DFT results

PET-OMat-S (machine-learned potential) run on NaCl-type mercuric selenide finished: volume = 24.5 Å³ per atom [measured: HgSe (F-43m): volume 28.15 Å³/atom (diffraction)]